SrZnTeO$_{5}$ (space group C2/c) / EV93 / calculated bandgap energy: 2.3 eV
KTO (KTaO$_{3}$) (space group Cmmm) / r²SCAN / calculated bandgap energy: 2.7 eV; vs measured: KTaO3 (Pm-3m): band gap 3.5 eV (powder, diffuse reflectance)
Y$_{3}$Zn$_{2}$ (space group Cmmm) / SOGGA / calculated bandgap energy: 0.0 eV
MoW$_{2}$Ru$_{9}$ (space group P$\bar{3}$m1) / PBEsol+SOC / calculated bandgap energy: 0.0 eV
Si$_{5}$CGe$_{4}$ (space group R3m), uniaxial strain ε = -1% along [0001] / r²SCAN+SOC / calculated bandgap energy: 0.0 eV
ZrNiCu (space group I4mm), in the TiNiCu lattice / PBEsol / calculated bandgap energy: 0.0 eV
TaVMn2 (space group Cmmm) / MS2 / calculated bandgap energy: 0.0 eV
Cs2PbBr4 (space group C2/m), -2% biaxial strain in the (010) plane / DD-RSH-CAM / calculated bandgap energy: 4.8 eV
Sr2CdSb2 (space group Cmc21), on the lattice of Sr2MgSb2 / DD-r²SCANH / calculated bandgap energy: 1.4 eV
CaAgCuSi$_{2}$ (space group I$\bar{4}$m2), at p = 6 GPa / HSE06 / calculated bandgap energy: 0.0 eV
Nb2O5 (space group C2/m), -0.8% uniaxial strain along [100] / PBEsol / calculated bandgap energy: 2.6 eV; vs measured: unstrained Nb2O5 (phase not stated): band gap 3.48 eV
hexagonal Fe$_{3}$Sn, +1.2% (0001) biaxial strain / HSE06 / calculated bandgap energy: 0.0 eV
BaAlGaPo$_{4}$ (space group I222) / HISS / calculated bandgap energy: 1.2 eV
CdYZn$_{4}$ (space group P6/mmm) / MS2 / calculated bandgap energy: 0.0 eV
Sc$_{2}$ZrN$_{3}$ (space group Immm) / rev-vdW-DF2 / calculated bandgap energy: 0.0 eV
Pt$_{2}$SiGe$_{3}$ (space group P3m1) / HSE03 / calculated bandgap energy: 0.0 eV
TaMnIrAl (space group F$\bar{4}$3m) / r²SCAN / calculated bandgap energy: 0.3 eV
Pb$_{2}$HgSTe$_{2}$ (space group P$\bar{3}$m1) / PBEsol / calculated bandgap energy: 0.0 eV
LiMgSb (space group P6$_{3}$mc) / HSE06 / calculated bandgap energy: 1.6 eV
InGa4PAs4 (space group R3m), at 3 GPa / HSE06 / calculated bandgap energy: 1.1 eV
CdInPTe (space group R3m) / HSE06 / calculated bandgap energy: 0.6 eV
CsLaTe$_{2}$ (space group R3m) / TASK / calculated bandgap energy: 3.0 eV
H$_{2}$SeCl (space group P1) / TASK / calculated bandgap energy: 3.5 eV
NbRuMo$_{4}$ (space group Cmm2) / r²SCAN / calculated bandgap energy: 0.0 eV